Compound; Space group; Theory; V/N [Å3/atom]; measured
Ba2LuO3Br; P4/nmm; DFT-r2SCAN; 21; -
SrZn2; I4/mmm; DFT-r2SCAN; 25; SrZn2 (Imma): volume 24.28 Å³/atom (diffraction)
Cu2SiTe3; Cc; DFT-r2SCAN; 26; -
CrF3; Pm-3m; r²SCAN+U; 14; -
Li2AgAuS2; C2/c; DFT-PBEsol; 18; -
trigonal Te; -; r²SCAN+rVV10; 34; volume 33.94 Å³/atom (diffraction)
LaEr3S6; P21/m; DFT-r2SCAN; 23; -
TiV2Cd5B4; P-6m2; DFT-r2SCAN; 14; -
La2Al3I12Br3; R-3c; DFT-r2SCAN; 40; -
NiSO4; Cmcm; r²SCAN+U; 11; volume 10.68 Å³/atom (diffraction)
Th(CN2)2; P4/mcc; DFT-r2SCAN; 18; -
TiV2GeSi; I4/mmm; DFT-r2SCAN; 14; -